Calculated properties

According to DFT-LDA, M-yttrium tantalate (remark: doubtful: it includes the strain energy of another functional's geometry) has an energy of formation of -3.63 eV per atom. When it is measured, the formation enthalpy is -2067 kJ/mol (powder, 298 K, oxide melt solution calorimetry).
According to PET-OMAD-S (machine-learned potential), ordered Ta0.25Nb0.75P (C2, no. 5) (remark: without LO-TO splitting) has a top optical phonon of 391 cm⁻¹.
At the rSCAN level, CaPb2 (P63/mmc) shows a computed band gap of 0.00 eV.
At the PET-OMat-S (machine-learned potential) level, CsAg3O2 (P-3m1) (+0.8% biaxial strain in the (0001) plane) shows a volume of 27.9 Å³ per atom.
According to HSE06@PBE, CdB2ZrO6 (R-3, no. 148) has a computed smallest direct gap of 6.076 eV.
According to rev-vdW-DF2, SnO (stannous oxide) (P63mc, no. 186) has an energy relative to the Cmc21 structure of 304.3 meV/atom.
According to DFT (PBE), Zn2CdS2Te (Imm2, no. 44) has a transverse speed of sound in a polycrystal of 2.123 km/s and an elastic Debye temperature of 242.4 K.
According to PET-OMat-S (machine-learned potential), ordered Mo0.5W0.5CrN (P4mm, no. 99) has a shear modulus (Hill average) of 135.0 GPa, a Young's modulus (Hill average) of 353.4 GPa, an elastic constant C11 of 471.8 GPa, an elastic constant C12 of 353.0 GPa, an elastic constant C13 of 153.0 GPa and an elastic constant C33 of 533.1 GPa.
According to DFT-LDA, cubic perovskite BTO has a Poisson's ratio (Hill average) of 0.236, a longitudinal speed of sound in a polycrystal of 7.547 km/s, a transverse speed of sound in a polycrystal of 4.435 km/s and an elastic Debye temperature of 635.2 K. Measurements on BaTiO3 (P4mm) find a Poisson's ratio of 0.3 (ceramic, poled, 5.55 g/cm3), a longitudinal speed of sound of 5.65 km/s (density 5.5 g/cm3) and a transverse speed of sound of 3.03 km/s (293 K, sample density 5.5 g/cm3).
At the r2SCAN meta-GGA level, Na3As (sodium arsenide) (Fm-3m, no. 225) shows a lowest optical phonon at the zone centre (negative if imaginary) of 93.90 cm⁻¹.
At the r2SCAN meta-GGA level, Co2CaSi4O12 (C2, no. 5) shows a net moment of 0.42 μB per atom.
At the DFT (PBEsol) level, ZrSiO4 (Cmmm) shows an energy of formation of -2.97 eV per atom. When ZrSiO4 (phase not stated) is measured, the formation enthalpy is -2036 kJ/mol (298 K).
At the DFT (PBE) level, Ni2Co3Si10 (C2/m, no. 12) (remark: doubtful: it includes the strain energy of another functional's geometry) shows an energy of formation of -0.45 eV per atom.
At the rigid-ion Morse (force field) level, ilmenite-type magnesium metastannate shows a bulk modulus of 150 GPa.
At the HSE06@PBE level, Ge4OS3 (Pm, no. 6) ([010] axis strained uniaxially by -0.8%) shows a computed smallest direct gap of 1.949 eV.
According to HSE06@PBE, CuAu-ordered GaAlAs2 (P-4m2) (-0.5% biaxial strain in the (001) plane) has a computed smallest direct gap of 1.608 eV.
At the PBEsol+D3(BJ) level, ordered Zn0.5Hg0.5Cl2 (P-4m2, no. 115) (keeping the CdHgCl4 lattice) shows a computed band gap of 1.76 eV.
According to r2SCAN meta-GGA, Ti2BiKO6 (Fm-3m, no. 225) (external pressure of 2 GPa) has a mean electron mass of 0.31 electron masses.
According to GFN1-xTB (tight binding), ordered Sn0.25Si0.75C (Amm2, no. 38) ([100] axis strained uniaxially by +0.8%) has a computed band gap of 1.64 eV.
According to MACE-MPA-0 (machine-learned potential), ordered CuGa0.5Al0.5O2 (P-3m1, no. 164) (remark: without LO-TO splitting) has a top optical phonon of 724 cm⁻¹.
At the revPBE+D3(BJ) level, a sheet of ordered InGa0.5Al0.5Se3 (in-plane εxx = εyy = +1.5%) shows an ionization potential of 5.52 eV.
At the PET-OMat-S (machine-learned potential) level, Hf2ZrNbSi4 (Pmm2) shows an energy of formation of -0.46 eV per atom.
At the DFT (PBE) level, wurtzite zinc sulphide (P63mc, no. 186) shows a density of 3.999 g/cm³, a mean distance to the nearest neighbour of 2.359 Å, a lattice constant a of 3.848 Å, a lattice constant c of 6.311 Å and a mean distance from the S site to its 4 nearest neighbours of 2.360 Å. Measurements on it find a density of 4.09 g/cm³ (wurtzite 2H, X-ray density) and a = 3.823 Å (298 K, powder X-ray diffraction).
At the DFT (PBEsol) level, ScN (P63mc) (on the lattice of InN) (remark: without LO-TO splitting) shows a top optical phonon of 520 cm⁻¹. When ScN (Fm-3m) is measured, the highest zone-centre phonon is 340.7 cm⁻¹ (film, spectroscopic ellipsometry).
At the HSE06@PBE level, a sheet of MoS2 (molybdenum disulphide) (in-plane εxx = εyy = -2.4%) shows an ionization potential of 5.95 eV.
At the DFT (PBE) level, beta-silicon nitride (P63/m, no. 176) ([0001] axis strained uniaxially by +2.25%) shows a volume of 10.8 Å³ per atom. When unstrained Si3N4 (P63/m) is measured, the volume is 10.42 Å³/atom (diffraction).
According to PET-OMat-S (machine-learned potential), CdPdSb3 (I4mm, no. 107) (remark: doubtful: it includes the strain energy of another functional's geometry) has an energy of formation of 0.02 eV per atom.
At the SevenNet-l3i5 (machine-learned potential) level, Ag6YZr (R-3m, no. 166) shows a lowest optical phonon at the zone centre (negative if imaginary) of 39.93 cm⁻¹.
According to PET-OMAD-S (machine-learned potential), ordered Cd0.5Zn0.5O (P-4m2, no. 115) (+3% [110]/[001] shear strain) has a lowest optical phonon at the zone centre (negative if imaginary) of 92.62 cm⁻¹.
At the WC level, Zn3V (Pm-3m, no. 221) shows a density of states within about 0.2 eV of the Fermi level of 0.475 states/eV per atom, a mean Fermi velocity of 3.727 10⁵ m/s, a shear modulus (Hill average) of 73.72 GPa, a Young's modulus (Hill average) of 186.9 GPa, an elastic constant C11 of 199.4 GPa and an elastic constant C12 of 101.2 GPa.
According to r2SCAN+D3(BJ), MoNbS4 (P-3m1, no. 164) (+0.8% isotropic strain within the (0001) plane) has a computed band gap of 0.00 eV.
At the PBE0@PBE level, ordered Hf0.5Zr0.5O2 (P-4m2, no. 115) (-1.6% isotropic strain within the (110) plane) shows a computed band gap of 6.88 eV.